{"compound": "α-Ti", "space_group": "P63/mmc", "system": "+1.5% uniaxial strain along [0001]", "experiment": "unstrained Ti (P63/mmc): volume 17.64 Å³/atom (diffraction)", "method": "PBE", "atomic volume [Å^3/atom]": 17.5}
{"compound": "Pt2GeSi", "space_group": "#99", "method": "PBEsol", "theoretical density [g/cm3]": 13.55, "nearest-neighbor distance averaged over all atoms [Å]": 2.477, "cell parameter a [Å]": 3.468, "c [Å]": 5.002, "⟨d⟩ from the Pt site to its 10 NNs [Å]": 2.731}
{"compound": "PZT 50/50", "space_group": "#160", "method": "PBEsol", "calculated band gap [eV]": 2.54}
{"compound": "zinc selenide", "space_group": "#181", "experiment": "ZnSe (zinc blende, F-43m): highest zone-centre phonon 205 cm⁻¹ (powder, 300 K, Raman scattering)", "method": "PBE+D3(BJ)", "remark": "without LO-TO splitting", "ω_max(Γ) [cm^-1]": 235}
{"compound": "rhombohedral silver bismuth selenide", "space_group": "#166", "experiment": "AgBiSe2 (P-3m1): formation enthalpy -94.1 kJ/mol (298 K, EMF)", "method": "r2SCAN", "remark": "doubtful: it includes the strain energy of another functional's geometry", "E_form [eV atom⁻¹]": -0.31}
{"compound": "MgZn2O3", "space_group": "#36", "method": "PBE", "cell parameter a [Å]": 3.300, "b lattice parameter [Å]": 17.05, "c [Å]": 5.255, "theoretical density [g/cm3]": 4.562, "nearest-neighbor distance averaged over all atoms [Å]": 1.992}
{"compound": "Hf2ZrTiO8", "space_group": "#25", "method": "PBE", "atomic volume [Å^3/atom]": 20.1}
{"compound": "CoAg2Al", "space_group": "P3m1", "system": "+1.5% uniaxial strain along [11-20]", "method": "EAM (force field)", "atomic volume [Å^3/atom]": 15.6}